[HSE06] LiMo₂N₃ (P6₃22): theoretical minimum vertical gap between the valence and conduction bands = 0.82 eV
[HSE06] InAsO₄ (Pbcn): theoretical minimum vertical gap between the valence and conduction bands = 3.55 eV, theoretical band gap in the presence of spin-orbit coupling = 3.53 eV
[HSE06] CH₃NH₃TlGe₂Cl₅F (P1): theoretical minimum vertical gap between the valence and conduction bands = 3.74 eV
[HSE06] HgBe3Te4 (P-43m): theoretical minimum vertical gap between the valence and conduction bands = 1.72 eV
[HSE06] TlHgF₃ (Pnma): theoretical minimum vertical gap between the valence and conduction bands = 3.82 eV, mass density = 8.33 g cm⁻³, energy relative to the most stable decomposition products = 25 meV/atom
[HSE06] CdZn₂As₂ (P4₂/nmc): theoretical minimum vertical gap between the valence and conduction bands = 0.76 eV, theoretical band gap in the presence of spin-orbit coupling = 0.67 eV
[HSE06] HfSnO4 (P2/m): theoretical minimum vertical gap between the valence and conduction bands = 3.30 eV, theoretical band gap in the presence of spin-orbit coupling = 3.30 eV
[HSE06] B₆AsP₅ (P3m1): theoretical minimum vertical gap between the valence and conduction bands = 3.39 eV, theoretical band gap in the presence of spin-orbit coupling = 1.54 eV
[HSE06] ZnInPS (R3m): theoretical minimum vertical gap between the valence and conduction bands = 1.72 eV
[HSE06] RbLa₃Hf₄Sb₂Te₂O₂₄ (P1): theoretical minimum vertical gap between the valence and conduction bands = 5.00 eV
[HSE06+D3] TeS (P3₂21): theoretical minimum vertical gap between the valence and conduction bands = 1.36 eV, theoretical band gap in the presence of spin-orbit coupling = 1.03 eV, mass density = 5.02 g cm⁻³, energy relative to the most stable decomposition products = 62 meV/atom
[r2SCAN] BeWN₂ (R3m): theoretical minimum vertical gap between the valence and conduction bands = 1.49 eV
[HSE06] PbZn₃S₄ (I4̄2m): theoretical minimum vertical gap between the valence and conduction bands = 3.02 eV, theoretical band gap in the presence of spin-orbit coupling = 1.82 eV
[HSE06] Th₂SnO₅ (P3̄m1): theoretical minimum vertical gap between the valence and conduction bands = 3.13 eV
[HSE06] Te4S2O13 (Pm): theoretical minimum vertical gap between the valence and conduction bands = 4.39 eV
[HSE06] ordered InAs₀.₇₅P₀.₂₅ (P4̄3m): theoretical minimum vertical gap between the valence and conduction bands = 0.60 eV, theoretical band gap in the presence of spin-orbit coupling = 0.49 eV
[HSE06] ScAlN2 (R-3m): theoretical minimum vertical gap between the valence and conduction bands = 3.90 eV, mass density = 4.25 g cm⁻³, energy relative to the most stable decomposition products = 169 meV/atom
[HSE06] Ta₂NbO₄(PO₄)₂F (P2₁/c): theoretical minimum vertical gap between the valence and conduction bands = 4.29 eV, theoretical band gap in the presence of spin-orbit coupling = 4.26 eV
[HSE06] CsGe₄BSe₁₀ (I4̄): theoretical minimum vertical gap between the valence and conduction bands = 2.94 eV, theoretical band gap in the presence of spin-orbit coupling = 2.71 eV
[HSE06] Ga₂SiTe (I4̄2d): theoretical minimum vertical gap between the valence and conduction bands = 1.55 eV, theoretical band gap in the presence of spin-orbit coupling = 1.26 eV
[HSE06] Ba₂BeS₂F₂ (Ibam): theoretical minimum vertical gap between the valence and conduction bands = 4.60 eV
[HSE06] ordered Ba₀.₅Sr₀.₅MgTaN₃ (P2/c): theoretical minimum vertical gap between the valence and conduction bands = 2.89 eV
[HSE06] WSiO₅ (Pna2₁): theoretical minimum vertical gap between the valence and conduction bands = 3.36 eV
[HSE06] Cs₇CaTe₅F₂₃ (P1̄): theoretical minimum vertical gap between the valence and conduction bands = 2.51 eV
[HSE06] Zn5S3F4 (C2221): theoretical minimum vertical gap between the valence and conduction bands = 3.21 eV
[HSE06] GdAlO₃ (R3̄c): theoretical minimum vertical gap between the valence and conduction bands = 6.57 eV [observed: GdAlO3 (Pnma): optical gap = 7.08 eV (host exciton energy)]
[HSE06] Zn(N₃)₂ (C2): theoretical minimum vertical gap between the valence and conduction bands = 4.87 eV
[HSE06] BaSi₂S₅ (Fd3̄m): theoretical minimum vertical gap between the valence and conduction bands = 3.77 eV, theoretical band gap in the presence of spin-orbit coupling = 3.71 eV
[HSE06] BaBiO₃ (P2₁/c): theoretical minimum vertical gap between the valence and conduction bands = 1.58 eV
[HSE06] BiPaO₄ (I4₁/amd): theoretical minimum vertical gap between the valence and conduction bands = 3.70 eV, theoretical band gap in the presence of spin-orbit coupling = 3.33 eV
[HSE06] Be₃Rh₂I₁₂ (P622): theoretical minimum vertical gap between the valence and conduction bands = 2.40 eV, theoretical band gap in the presence of spin-orbit coupling = 2.26 eV
[HSE06] Ca₅O(PO₄)₃ (P6₃/m): theoretical minimum vertical gap between the valence and conduction bands = 3.39 eV